compound & symmetry & system & experimental value & theory & remark & result \\
\hline
CuAl & Fd-3m & - & CuAl (C2/m): volume = 14.03 Å³/atom (diffraction) & revPBE & - & cell volume per atom 14.3 Å^3/atom \\
Mo2HfCN2 & P3m1 & - & - & vdW-DF-cx & - & cell volume per atom 10.7 Å^3/atom \\
NaSb3O9 & P6/mmm & -1% biaxial strain in the (0001) plane & - & DFT-PBE & - & strain perpendicular to the (0001) plane 0.138 % \\
Sn$_{2}$Zr$_{3}$Ca$_{3}$C$_{2}$ & P-4m2, no. 115 & constrained to the Sr$_{3}$Zr$_{3}$Sn$_{2}$C$_{2}$ lattice & - & DFT-PBEsol & - & average DOS within approximately ±0.2 eV of the Fermi level 0.594 states/eV per atom \\
CuIr$_{2}$ & P4/mmm, no. 123 & - & - & DFT (LDA) & doubtful: it includes the strain energy of another functional's geometry & ΔH$_{f}$ 0.91 eV atom⁻¹ \\
Al$_{2}$AsBi & P-4m2, no. 115 & - & - & DFT (r2SCAN) & - & K$_{0}$ 58 GPa \\
MnNi & R-3m, no. 166 & - & MnNi (P4/mmm): volume = 11.89 Å³/atom (diffraction) & PET-OMat-S (machine-learned potential) & - & cell volume per atom 10.7 Å^3/atom \\
Ti4NiCu3Al4 & Pm & -1.5% biaxial strain in the (001) plane & - & PET-OMat-S (machine-learned potential) & - & cell volume per atom 14.2 Å^3/atom \\